DFT results

SbFeO3 [R3c] (-0.5% biaxial strain in the (0001) plane) was studied in GGA-PBEsol, where its volume equals 12.2 Å³/atom. monoclinic IrPtNi₂Si₄ [Pm] (uniaxial strain ε = -0.5% along [001]) was studied in MACE-MPA-0 (machine-learned potential), where its volume equals 13.6 Å³/atom. Within r²SCAN, hexagonal La₂SSe₂ [P6̄m2] (-2.4% (101̄0) biaxial strain) is found to have a volume of 34.1 Å³/atom. monoclinic ordered Zr₀.₅Ti₀.₅Se₂ [P2/m] (-2.4% (100) biaxial strain) was studied in PBE+D3(BJ), where its volume equals 21.5 Å³/atom. Measurements on unstrained Zr0.5Ti0.5Se2 (P2/m) find a volume of 23.13 Å³/atom (diffraction). tetragonal Ti₂PN [P4/mmm] was studied in PET-OMat-S (machine-learned potential), where its volume equals 12.7 Å³/atom. monoclinic TiV₃O₈ [Cm] (-2.4% (001) biaxial strain) was studied in GGA-PBEsol, where its volume equals 11.0 Å³/atom. Ag12Sn3Sb [Pmm2] was studied in MACE-MPA-0 (machine-learned potential), where its volume equals 19.6 Å³/atom. Within GGA-PBE, trigonal Cu₂InAlO₄ [P3̄m1] (under an applied pressure of 3 GPa) is found to have a volume of 12.0 Å³/atom. Within r²SCAN, tetragonal RuCu₂Al₆ [I4/mmm] (under an applied pressure of 4.5 GPa) is found to have a volume of 15.5 Å³/atom. Within SevenNet-l3i5 (machine-learned potential), hexagonal Ni₂SnBi [P6̄m2] is found to have a volume of 18.5 Å³/atom. LiAgB2 [P-6m2] (at 6 GPa) was studied in GGA-PBE, where its volume equals 11.0 Å³/atom. monoclinic FeCo₂ [C2/m] (uniaxial strain ε = -1.5% along [001]) was studied in MEAM (force field), where its volume equals 11.3 Å³/atom. Within GGA-PBE, trigonal Cu₂AsBr [P3m1] (uniaxial strain ε = -1.5% along [112̄0]) is found to have a volume of 21.1 Å³/atom. rock-salt CaSe was studied in GGA-PBEsol, where its volume equals 25.2 Å³/atom. orthorhombic Pd₃Nb₂Se₈ [Pbam] (+2% (001) biaxial strain) was studied in GGA-PBEsol, where its volume equals 23.0 Å³/atom. tetragonal Tl₆Sb₅Bi [P4̄m2] (uniaxial strain ε = -3% along [100]) was studied in r²SCAN, where its volume equals 37.7 Å³/atom. Within MACE-MPA-0 (machine-learned potential), orthorhombic ordered Ga₀.₂₅Al₀.₇₅Sb [Pmm2] (remark: doubtful: it relaxed to a cell whose proportions differ from the given one's by over 8%) is found to have a volume of 28.8 Å³/atom. Within PW91, orthorhombic ZnGeN₂ [Pmn2₁] is found to have a volume of 12.0 Å³/atom. Experiment gives ZnGeN2 (Pna21) a volume of 11.40 Å³/atom (diffraction). hexagonal Na3Sb [P63/mmc] (+1.5% biaxial strain in the (0001) plane) was studied in GGA-PBEsol, where its volume equals 29.5 Å³/atom. Measurements on unstrained Na3Sb (P63/mmc) find a volume of 29.48 Å³/atom (diffraction). LaRh2Ge2 [I4/mmm] was studied in LDA, where its volume equals 17.9 Å³/atom. trigonal ordered Ga₀.₈₇₅Al₀.₁₂₅P [P3m1] (-2% (0001) biaxial strain) was studied in GGA-PBEsol, where its volume equals 19.5 Å³/atom. monoclinic RhPtCo₃Al₁₀ [Pm] was studied in GGA-PBEsol, where its volume equals 15.6 Å³/atom. Within GGA-PBE, Ba3GeO5 [I4/mcm] (+0.5% biaxial strain in the (001) plane) is found to have a volume of 18.0 Å³/atom. cubic ordered Si₀.₅Ge₀.₅ [Fm3̄m] was studied in revPBE, where its volume equals 18.7 Å³/atom. FeNiB2 [Amm2] (-0.75% uniaxial strain along [100]) was studied in GGA-PBE, where its volume equals 8.0 Å³/atom. Within MACE-MPA-0 (machine-learned potential), tetragonal ZrAl [P4/mmm] (uniaxial strain ε = -0.8% along [001]) is found to have a volume of 19.2 Å³/atom. rock-salt TiN [Fm-3m] was studied in MACE-MPA-0 (machine-learned potential), where its volume equals 9.5 Å³/atom. Experimentally, it has a volume of 9.51 Å³/atom (diffraction). Within MACE-MPA-0 (machine-learned potential), fergusonite LaNbO₄ (+1% (010) biaxial strain) is found to have a volume of 14.6 Å³/atom. Experiment gives unstrained LaNbO4 (C2/c) a volume of 13.85 Å³/atom (diffraction). triclinic Ca₆Cr₅O₁₅ [P1] was studied in PBE+U, where its volume equals 12.3 Å³/atom. Within GGA-PBE, B20 RuGe [P213] is found to have a volume of 14.6 Å³/atom. Within SevenNet-l3i5 (machine-learned potential), hexagonal RuSi [P6̄m2] is found to have a volume of 13.4 Å³/atom. ZrSi3O8 [C2/m] was studied in PET-OMat-S (machine-learned potential), where its volume equals 9.2 Å³/atom.